First-principles data

1. trigonal Ce<sub>2</sub>YScO<sub>6</sub> [P3m1], at 6 GPa: LAK maximum spin magnetic moment on a single atom 0.984 μB
2. monoclinic NaFeP<sub>2</sub>O<sub>7</sub> [P2<sub>1</sub>]: r²SCAN maximum spin magnetic moment on a single atom 4.230 μB
3. LiFeS2O8 [C2/m], at 6 GPa: GGA-PBEsol maximum spin magnetic moment on a single atom 3.778 μB; vs observed: LiFeS2O8 (P21/c) at ambient pressure: ordered moment 4.33 μB (for Fe, 1.85 K, neutron powder diffraction)
4. monoclinic K<sub>3</sub>MnGe<sub>2</sub>O<sub>7</sub> [C2/c]: r²SCAN maximum spin magnetic moment on a single atom 3.640 μB
5. triclinic HFeO<sub>2</sub> [P-1]: r2SCANh maximum spin magnetic moment on a single atom 4.131 μB; vs observed: HFeO2 (α (goethite), Pnma): ordered moment 4 μB (for Fe)
6. tetragonal CrN [I4/mmm], +0.5% biaxial strain in the (001) plane: GGA-PBEsol maximum spin magnetic moment on a single atom 2.161 μB, elastic strain energy 0.688 meV per atom, avg. in-plane stress (+ = tension) 3.254 GPa; vs observed: unstrained CrN (phase not stated): ordered moment 2.36 μB (for Cr, 4.2 K, low-temperature distorted phase, neutron diffraction)
7. orthorhombic GdScO<sub>3</sub> [Pnma], +3% biaxial strain in the (001) plane: LAK maximum spin magnetic moment on a single atom 6.708 μB
8. tetragonal MgFe<sub>2</sub>O<sub>4</sub> [I4<sub>1</sub>/amd]: GGA-PBEsol maximum spin magnetic moment on a single atom 3.647 μB; vs observed: MgFe2O4 (spinel, Fd-3m): ordered moment 3.89 μB (for Fe, Fe3+ on tetrahedral A site, 14 mol% Mg on A sites, neutron diffraction)
9. trigonal NaCoInF<sub>6</sub> [P321]: PBE+U maximum spin magnetic moment on a single atom 2.810 μB
10. CsVMo2O8 [P-3m1]: LDA maximum spin magnetic moment on a single atom 1.361 μB
11. monoclinic MnSnS<sub>2</sub> [C2/m]: GGA-PBEsol maximum spin magnetic moment on a single atom 4.096 μB
12. hexagonal Co<sub>2</sub>NiAs<sub>3</sub> [P6<sub>3</sub>/mcm]: GGA-PBE maximum spin magnetic moment on a single atom 0.000 μB